Task: estimate the DFT-LDA result for Al4Co5Fe [P4/mmm, tetragonal].
Answer: DOS within ~0.2 eV of EF 0.499 states/eV per atom, spin polarization P close to the Fermi level 1.11 %, largest single-site spin moment (m_max) 2.677 μ_B, magnetocrystalline anisotropy energy (positive for an easy axis) 0.015 meV/atom, Ku 0.211 MJ/m³ and μ_orb of the most magnetic element 0.071 μ_B

Task: estimate the DFT-LDA result for In2Y7Se3 [C2/m, monoclinic] (+3% biaxial strain parallel to (001), zero out-of-plane strain).
Answer: DOS within ~0.4 eV of EF 0.924 states/eV per atom

Task: estimate the DFT-LDA result for V6CrRu [Cmmm].
Answer: calculated Eg 0.00 eV

Q: What does DFT (PBEsol) give for a two-dimensional crystal of GST124 (remark: doubtful)?
A: The electron affinity χ is 4.69 eV.

Task: estimate the DFT (PBEsol) result for AuPTe [Cm] (-1.2% uniaxial strain along [010]).
Answer: strain energy per atom 1.136 meV/atom and applied uniaxial stress (σ > 0 for tension) -1.437 GPa

Task: estimate the HSEsol result for Sn3S2Se4 [P-3m1] (P-3m1 order with 33% unlike pairs).
Answer: calculated Eg 1.20 eV

Q: What does WC give for W2RuPt [P4/mmm] (on the lattice of W2RuNi) (remark: doubtful)?
A: The DOS within ~0.2 eV of EF is 0.442 states/eV per atom.

Task: estimate the WC result for CuCd5 [Pmmm, orthorhombic].
Answer: DOS within ~0.2 eV of EF 0.288 states/eV per atom

Task: estimate the DFT (r2SCAN) result for AlSrGeH [P3m1, trigonal] ((10-10)-plane biaxial strain: +1%).
Answer: cell volume per atom 19.7 Å³/atom

Q: What does DFT (r2SCAN) give for AuRbI4O12 [C2, monoclinic]?
A: The cell volume per atom is 16.5 Å³/atom.
Experiment gives AuRbI4O12 (C2) a volume of 16.34 Å³/atom (293 K, diffraction).

Task: estimate the vdW-DF-C09 result for Al4Hf2Y [I4/mmm, tetragonal] ((001)-plane biaxial strain: -0.8%).
Answer: DOS within ~0.2 eV of EF 0.788 states/eV per atom

Q: What does PET-OMat-S (machine-learned potential) give for CrPt [Pmma] (remark: not the ground state; without LO-TO splitting)?
A: The ω_max(Γ) is 254 cm⁻¹.

Q: What does DFT-LDA give for HfInTe2 [R-3m] (on the lattice of HfInSe2)?
A: The DOS within ~0.2 eV of EF is 0.474 states/eV per atom and the Fermi velocity averaged over the Fermi surface is 6.729 10⁵ m/s.

Task: estimate the PBE0 result for InAlMgSiO6 [R3, rhombohedral].
Answer: calculated Eg 6.17 eV

Task: estimate the mBEEF result for SnPt2Sc [Cmcm, orthorhombic] (remark: doubtful).
Answer: DOS within ~0.2 eV of EF 0.373 states/eV per atom

Task: estimate the r2SCAN+D4 result for CH3F2NOS [P-1, triclinic] ((100)-plane biaxial strain: +1%).
Answer: strain energy per atom 0.115 meV/atom and average in-plane stress (tensile positive) 0.142 GPa

Task: estimate the PET-OMAD-S (machine-learned potential) result for Ba4SSe3 [Cmmm, orthorhombic].
Answer: Hill shear modulus 21.20 GPa, modulus of elasticity (Hill average) 54.00 GPa, Poisson's ratio (Voigt–Reuss–Hill average) 0.274, aggregate compressional wave velocity VP 3.714 km/s, transverse elastic wave velocity in the polycrystal 2.074 km/s and elastic-constant Debye temperature TD 211.2 K

Q: What does PET-OMat-S (machine-learned potential) give for α-lithium nitride ((0001)-plane biaxial strain: +2.4%)?
A: The strain energy per atom is 5.968 meV/atom and the average in-plane stress (tensile positive) is 3.437 GPa.

Q: What does DFT (PBEsol) give for TcPt3O6 [Cmmm] (-1.5% biaxial strain in the (010) plane)?
A: The cell volume per atom is 11.0 Å³/atom.

Q: What does DFT (r2SCAN) give for Zr2TiWSi4 [Pm] (+2.25% biaxial strain in the (001) plane)?
A: The DOS within ~0.2 eV of EF is 0.525 states/eV per atom, the strain energy per atom is 14.24 meV/atom and the average in-plane stress (tensile positive) is 6.146 GPa.

Task: estimate the DFT (r2SCAN) result for TaLu2YO7 [Cmcm, orthorhombic] (+2.25% biaxial strain parallel to (001), zero out-of-plane strain).
Answer: calculated lowest direct band-gap energy E_dir 3.810 eV

Q: What does DFT (PBEsol) give for Ru2V2Ti2TaZr [P-4m2, tetragonal]?
A: The total magnetic moment per atom is 0.00 Bohr magnetons per atom.

Q: What does HSE06+D3(BJ) give for Bi2Sr3O4Te2 [R-3m, rhombohedral]?
A: The me* is 0.47 m₀.

Task: estimate the SOGGA result for Cd3HgSe2Te2 [R3m, rhombohedral].
Answer: calculated Eg 0.00 eV

Q: What does hybrid DFT (HSE06) give for SrVF6 [R-3m] (on the lattice of BaVF6)?
A: The mean NN distance is 1.970 Å and the mean bond length between the Sr site and its 12 nearest neighbours is 2.854 Å.

Q: What does DFT (PBEsol) give for HgZnSeTe [Pmm2] (on the lattice of CdZnSeTe)?
A: The Hill shear modulus is 18.14 GPa, the modulus of elasticity (Hill average) is 49.01 GPa, the Poisson's ratio (Voigt–Reuss–Hill average) is 0.351, the aggregate compressional wave velocity VP is 3.345 km/s, the transverse elastic wave velocity in the polycrystal is 1.604 km/s and the elastic-constant Debye temperature TD is 177.2 K.

Q: What does LAK give for LuYMg6 [P4/mmm] (remark: doubtful)?
A: The DOS within ~0.2 eV of EF is 0.740 states/eV per atom.

Q: What does ωB97X give for ScYCO [P63mc, hexagonal] (at the lattice parameters of YAlCO)?
A: The calculated lowest direct band-gap energy E_dir is 7.217 eV and the optical transition energy (median) is 11.51 eV.

Q: What does PET-OMat-S (machine-learned potential) give for AlGaTl3Sb5 [Imm2, orthorhombic] ((010)-plane biaxial strain: +1.6%)?
A: The cell volume per atom is 36.0 Å³/atom.

Task: estimate the DFT-LDA result for Sn2CoLa6 [P-62m, hexagonal].
Answer: DOS within ~0.2 eV of EF 1.343 states/eV per atom

Q: What does PET-OMat-S (machine-learned potential) give for FeMgLiO3 [Imm2, orthorhombic]?
A: The Hill shear modulus is 93.96 GPa, the modulus of elasticity (Hill average) is 228.5 GPa, the Poisson's ratio (Voigt–Reuss–Hill average) is 0.216, the aggregate compressional wave velocity VP is 8.061 km/s, the transverse elastic wave velocity in the polycrystal is 4.852 km/s and the elastic-constant Debye temperature TD is 757.8 K.

Task: estimate the PET-OMAD-S (machine-learned potential) result for Ta2Si6C7Ge [R3m, rhombohedral].
Answer: bulk elastic modulus 179 GPa